Computed values

DFT-PBEsol run on BaMn2Sb2 [I4/mmm], -2.4% uniaxial strain along [110] (remark: not the ground state) finished: DOS within ~0.2 eV of EF = 0.896 states/eV per atom, spin polarization near the Fermi level = -34.57 %, max. atomic spin moment ms = 3.363 μB, ΔE vs. the undeformed cell = 2.055 meV per atom, applied uniaxial stress (σ > 0 for tension) = -1.184 GPa [measured: unstrained BaMn2Sb2 (tetragonal ThCr2Si2-type, I4/mmm): ordered moment 3.83 μB (single crystal, for Mn, 6 K, single-crystal neutron diffraction)]
AM05 run on Ti2HgN2 [No. 99], at 10 GPa finished: DOS within ~0.2 eV of EF = 0.392 states/eV per atom
DFT-PBE run on Sr2TiRuO6 [P4/mmm] finished: DOS within ~0.2 eV of EF = 0.385 states/eV per atom
DFT (LDA) run on Au2BiSn [No. 187] finished: DOS within ~0.2 eV of EF = 0.440 states/eV per atom
DFT-PBE run on ScN [No. 225], at 16 GPa finished: DOS within ~0.2 eV of EF = 0.029 states/eV per atom
DFT-r2SCAN run on RuSi [No. 225], at 4.5 GPa (remark: doubtful) finished: DOS within ~0.2 eV of EF = 0.233 states/eV per atom, mean magnitude of the group velocity on the Fermi surface = 3.486 10⁵ m/s
DFT-PBEsol run on CuInAl [No. 69] finished: DOS within ~0.2 eV of EF = 0.357 states/eV per atom
MS2 run on CoTe2, sheet, -1% biaxial strain in its plane finished: DOS within ~0.2 eV of EF = 0.409 states/eV per atom
DFT-r2SCAN run on Pt3NiGeSi3 [No. 6], uniaxial strain ε = +1% along [001] finished: DOS within ~0.2 eV of EF = 0.280 states/eV per atom, ΔE vs. the undeformed cell = 0.898 meV per atom, applied uniaxial stress (σ > 0 for tension) = 1.867 GPa
DFT-r2SCAN run on PtPd2NiSi4 [No. 6], (001) biaxial strain, ε = -1% finished: DOS within ~0.2 eV of EF = 0.269 states/eV per atom
revPBE run on α-ThSi2-type SrSi2 finished: DOS within ~0.2 eV of EF = 0.294 states/eV per atom
DFT-r2SCAN run on SnZn3O4 [No. 123] finished: DOS within ~0.2 eV of EF = 0.084 states/eV per atom